We ran r²SCAN+rVV10 on Sc8Te3 in C2/m (remark: the magnetic order is undecided) and found that its net magnetic moment μ is 0.0 μB per atom.

When Co5O8 in C2/m is calculated with r2SCAN, the incompressibility is 184 GPa.

When a (010)-oriented surface of Zn3TeS2 in Cc is calculated with r2SCAN (remark: on (010), next to S and Zn), the dissociative adsorption barrier of gas-phase H2 (r2SCAN) is 1.214 eV, the dissociative chemisorption energy of H2 with fragments on neighbouring sites at the r²SCAN level is 0.77 eV and the ETS for H2 dissociation in r2SCAN is 1.21 eV.

When ScIn3Te6 in R3 is calculated with r²SCAN+rVV10, the E_form is -0.6 eV atom⁻¹.

When the (10-11) surface of Nb2InC MAX phase in P63/mmc is calculated with r2SCAN, the surface energy per unit area is 2.0 J/m².

When Ba3OsN3 in P63/m (carriers: holes) is calculated with HSE06 (remark: without spin-orbit coupling), the smallest principal hole effective mass (HSE06) is 0.80 m₀, the HSE06 hole effective mass along the heaviest direction is 2.50 m₀, the assured DOS mass md* for holes from HSE06 is 0.78 m₀, the hole Fermi surface complexity factor (HSE06) is 2.0, the assured p-type complexity factor at the HSE06 level is 0.8 and the minimum vertical separation between the two highest valence bands near the VBM (HSE06) is 0.25 eV.

When a (010)-oriented surface of Sc5Si4 in Pnma is calculated with r2SCAN, the surface energy per unit area is 1.3 J/m².

We ran PBEsol on Co20Al3B6 in Fm-3m and found that its largest atomic magnetic moment is 1.12 Bohr magnetons, its spontaneous magnetization is 0.73 T, its absolute value of the spin polarization at EF is 55 % and its energy by which FM order is favored over the best competing order is 33 meV per magnetic atom. Experimentally, Co20Al3B6 (Fm-3m) has an ordered moment of 0.6 μB (for Co, thermomagnetic measurement) and a saturation moment per atom of 0.462 μB (tau (Cr23C6 type), per Co atom, extrapolated to 0 K and infinite field).